Simulation summary

La2Au3Zn4In in P-4m2; r²SCAN (remark: metallic, and in good metals electrons carry most of the heat); bulk over shear modulus 4.42; longitudinal sound speed 3.44 km/s; transverse sound speed 1.43 km/s; mean sound speed 1.62 km/s; Debye temperature 175 K; minimum lattice thermal conductivity 0.46 W/(m K)
Sr2Pd4Sn3 in Cmce; HSE06; calculated band gap 0.0 eV
ErCuSn in P63/mmc; r²SCAN (remark: 4f levels left out); calculated band gap 0.0 eV
MgTi in P4/nmm; r²SCAN; interband ε2 (3 eV) 14; interband ε2 (5 eV) 6.1
HgCo(SCN)4 in I-4; r²SCAN; nearest neighbours (C–N) 1.17 Å; nearest neighbours (C–S) 1.63 Å; nearest neighbours (Co–N) 1.92 Å; nearest neighbours (Hg–S) 2.60 Å
KAc(CN2)2 in I422; r²SCAN; electrons per atom (filled shells, C 2p) 1.9; band centre from the valence band top (filled shells, C 2p) -4.43 eV; electrons per atom (filled shells, N 2p) 3.9; band centre from the valence band top (filled shells, N 2p) -2.64 eV
La2Pd3AuGa4 in P-4m2; r²SCAN; nearest neighbours (Pd–Ga) 2.48 Å; nearest neighbours (Au–Ga) 2.58 Å; nearest neighbours (La–Ga) 3.35 Å
Y6P5 in C2/m; r²SCAN; interband ε2 (3 eV) 8.2; interband ε2 (5 eV) 8.1
SrPd2GaAl in P4/nmm; r²SCAN; colour CIELAB (L*) 87; colour CIELAB (a*) -1; colour CIELAB (b*) 5; colour CIELAB (C*) 5
NH4GdP4O12 in C2/c; HSE06; calculated least direct gap 7.52 eV
FeAl3 in P42/mnm; r²SCAN; calculated least direct gap 0.88 eV
ZrGeTe4 in Cmc21; r2SCAN+rVV10 shifted to the HSE06 gap; refractive index at 589 nm (along a) 4.02; refractive index at 589 nm (along b) 3.75; refractive index at 589 nm (along c) 4.67
LiSr2Fe2N3 in C2/c; r²SCAN; mean field temperature 1550 K; Curie Weiss temperature -1550 K; magnon bandwidth 272 meV; fastest magnon speed 110 km/s
Rb2Zn2SbAs in P-6m2; r2SCAN+rVV10; reflectance (450 nm) 32 %; reflectance (550 nm) 33 %; reflectance (633 nm) 31 %; reflectance (650 nm) 30 %
La2MgPt4Zn3 in P-4m2; r²SCAN; plasma frequency 4.34 eV; rms Fermi velocity 5.84 ×10⁵ m/s; resistivity times mean free path 15.7 ×10⁻¹⁶ Ω m²; lowest plasma frequency 4.26 eV; highest plasma frequency 4.38 eV; resistivity times mean free path along best axis 15.2 ×10⁻¹⁶ Ω m²
Rb2Mo3O9(SeO3) in P63; r²SCAN; distance to the next valence band 0.00 eV
Hg3Tl in Pm-3m; r²SCAN; field gradient Vzz (Tl) 0.00 ×10²¹ V/m²
Zr4FeGa in P4/mcc; r²SCAN (remark: metallic, and in good metals electrons carry most of the heat); bulk over shear modulus 2.95; longitudinal sound speed 4.81 km/s; transverse sound speed 2.33 km/s; mean sound speed 2.61 km/s; Debye temperature 288 K; minimum lattice thermal conductivity 0.72 W/(m K)
TiFe3Si2 in P-3m1; r²SCAN; bulk over shear modulus 1.53; longitudinal sound speed 8.36 km/s; transverse sound speed 4.94 km/s; mean sound speed 5.47 km/s; Debye temperature 736 K; minimum lattice thermal conductivity 2.1 W/(m K)
Er2FeSi2 in C2/m; r²SCAN; bulk modulus 100 GPa
SrHgGeS4 in Ama2; r2SCAN + spin-orbit coupling; r2SCAN gap with the coupling 2.21 eV
Ni3Zn in I4/mmm; r²SCAN; electrons per atom (filled shells, Ni 3d) 8.9; band centre from the Fermi level (filled shells, Ni 3d) -2.08 eV; electrons per atom (filled shells, Zn 3d) 10; band centre from the Fermi level (filled shells, Zn 3d) -7.41 eV
Ta in P-421m; r²SCAN; calculated band gap 0.0 eV; vs lab value: Ta (phase not stated): band gap = 0 eV (a metal, no gap)
NiReF6 in P-1; r2SCAN+U+rVV10 shifted to the HSE06 gap; refractive index at 589 nm (at 11° from b) 1.56; refractive index at 589 nm (nearly perpendicular to the bc plane) 1.56; refractive index at 589 nm (along c) 1.72
KLi2AsSe4 in I-42m; r2SCAN+rVV10; electron mass (in the ab plane) 0.55 m_e; electron mass (along c) 0.47 m_e
Sr4Bi2O in I4/mmm; r2SCAN+rVV10; electrons per atom (filled shells, Bi 6s) 1.8; band centre from the valence band top (filled shells, Bi 6s) -9.78 eV; electrons per atom (filled shells, Bi 6p) 4.9; band centre from the valence band top (filled shells, Bi 6p) -1.22 eV; electrons per atom (filled shells, O 2p) 5.4; band centre from the valence band top (filled shells, O 2p) -3.26 eV
RuIr3 in I4/mmm; r²SCAN; shear modulus 247 GPa; Young's modulus 606 GPa; Poisson ratio 0.23; density 20.1 g/cm³; hydrostatic bulk modulus 370 GPa; universal anisotropy index 0.20; vs lab value: Ir0.75Ru0.25 (alloy, Fm-3m): bulk modulus = 332 GPa (X-ray diffraction in a diamond anvil cell)
La2Zn2O5 in Pnma; r²SCAN; energy above hull 52 meV/atom; cohesive energy 5.50 eV/atom; density 6.49 g/cm³
Eu(NO3)(OH)2 in P21; r2SCAN+rVV10 shifted to the HSE06 gap; refractive index at 589 nm (nearly perpendicular to the bc plane) 1.72; refractive index at 589 nm (along b) 1.82; refractive index at 589 nm (at 5° from c) 1.84
La2Ni3Si2 in P21/c; r²SCAN; shear modulus 28.3 GPa; Young's modulus 77.2 GPa; Poisson ratio 0.37; density 6.52 g/cm³; hydrostatic bulk modulus 96.1 GPa; universal anisotropy index 0.42
V3W5 in Im-3m; r²SCAN; calculated band gap 0.0 eV
Na5ClF4 in C2/m; HSE06; calculated band gap 6.1 eV